Calculated properties

Formula	Symmetry	Case	Functional	Remark	Highest phonon wavenumber at q = 0 (without LO–TO splitting) [cm^-1]	experiment
orthorhombic NiSi	Pmmn, orthorhombic	+2.4% (010) biaxial strain	DFT-LDA	without LO-TO splitting	397	NiSi (Pnma): highest zone-centre phonon = 398 cm⁻¹ (film, Raman scattering at room temperature)
hcp Pt	P63/mmc	-	PBE+rVV10L	without LO-TO splitting	176	-
WMoTe4	-	nanosheet, biaxial in-plane strain ε = +0.8%	DFT-LDA	without LO-TO splitting	290	-
tetragonal Sn4ZnTe5	I4/mmm, tetragonal	-	BLYP	without LO-TO splitting	141	-
ZrSiC2	P3m1	-	MACE-MPA-0 (machine-learned potential)	without LO-TO splitting	739	-
tetragonal HgBa2CoO4	P4/mmm, tetragonal	-	SevenNet-l3i5 (machine-learned potential)	doubtful: it relaxed to a cell whose proportions differ from the given one's by over 8%; without LO-TO splitting	579	-
orthorhombic ZrSiO4	Cmmm, orthorhombic	-	GGA-PBEsol	without LO-TO splitting	834	ZrSiO4 (zircon, tetragonal, I41/amd): highest zone-centre phonon = 1008 cm⁻¹ (Raman spectroscopy)
rhombohedral CoRhAl4	R-3m, rhombohedral	-	PET-OMat-S (machine-learned potential)	without LO-TO splitting	305	-
MoSeTe	-	nanosheet, -3% uniaxial strain along the shortest lattice vector	PET-OMAD-S (machine-learned potential)	without LO-TO splitting	328	-
Mg4GeSiO8	F-43m	on the lattice of Mg4PbSiO8	GGA-PBEsol	without LO-TO splitting	700	-
cubic Cu4SnSiO8	F-43m, cubic	-	SevenNet-l3i5 (machine-learned potential)	without LO-TO splitting	701	-
tetragonal RuAl2	I4/mmm, tetragonal	P = 4 GPa	GGA-PBEsol	without LO-TO splitting	468	-
cubic NaPtInPb	F-43m, cubic	-	PET-OMat-S (machine-learned potential)	without LO-TO splitting	200	-
monoclinic YSc2InN4	P2/m, monoclinic	-	r2SCAN+D3(BJ)	without LO-TO splitting	636	-
trigonal AgCuCl2	P3m1, trigonal	-1.2% (0001) biaxial strain	GFN1-xTB (tight binding)	without LO-TO splitting	265	-
tetragonal GeSi3	P-4m2, tetragonal	+2.4% (100) biaxial strain	GFN1-xTB (tight binding)	without LO-TO splitting	418	Si0.75Ge0.25 (diamond-type random alloy, Fd-3m): highest zone-centre phonon = 502 cm⁻¹ (film, 300 K, Raman scattering)